First-principles data

Task: estimate the DFT (PBE) result for monoclinic ordered Sn0.2Si0.1Ge0.7C in C2.
Answer: unit-cell parameter a 4.679 angstrom, unit-cell edge length b 23.52 angstrom, lattice parameter c 4.679 angstrom, density 5.766 g cm⁻³, ⟨dNN⟩ 2.001 angstrom and lattice angle β of the conventional cell 90.00 °

Task: estimate the optB88-vdW result for rhombohedral GaFeO3 in R32 (+2.4% biaxial strain in (11-20), no Poisson relaxation) (remark: not the ground state).
Answer: magnetization M 1.00 μ_B/atom
In the lab, unstrained GaFeO3 (orthorhombic Pc2_1n, Pna21) shows a saturation moment per atom of 0.09 μB (ceramic, 5 K, vibrating sample magnetometry).

Task: estimate the DFT (PBE) result for trigonal HfSiC2 in P3m1 (uniaxially strained by -1% along [0001]).
Answer: orientationally averaged effective hole mass (harmonic average) 1.196 m_e

Task: estimate the LAK result for monoclinic NbMoS4 in Pm (remark: doubtful: it includes the strain energy of another functional's geometry).
Answer: formation energy per atom -1.03 eV atom⁻¹

Task: estimate the GFN1-xTB (tight binding) result for In2PAs in P-4m2 (+1% uniaxial strain along [001]).
Answer: lowest optical phonon frequency at Γ (imaginary shown as negative) 34.29 cm^-1

Q: What does optB88-vdW give for trigonal ordered WSe0.5Te1.5 in P3m1?
A: The computed band gap is 0.63 eV.

Q: What does optB88-vdW give for CoAgCu in P3m1?
A: The computed band gap is 0.00 eV.

Q: What does WC give for cubic perovskite barium titanate?
A: The computed lowest direct bandgap is 1.887 eV.
Measurements on BaTiO3 (Pm-3m) find a band gap of 3.41 eV (thermal gap from high-temperature equilibrium conductivity (above 600 C), conductivity minimum vs PO2).

Q: What does DFT (PBEsol) give for ZrH4 in Cmcm (remark: doubtful)?
A: The unit-cell edge length b is 10.48 angstrom.

Task: estimate the SCAN result for In2GaAlO6 in P-6m2 (+1.6% uniaxial strain along [0001], other dimensions held).
Answer: computed lowest direct bandgap 2.265 eV

Task: estimate the DFT (PBE) result for tetragonal Mg2BiSbN4 in I-4m2.
Answer: Fermi-level density of states 0.180 states/eV per atom

Task: estimate the revPBE result for CoRu3Si8 in Pm-3m.
Answer: electronic density of states near the Fermi level (within about 0.4 eV) 0.529 states/eV per atom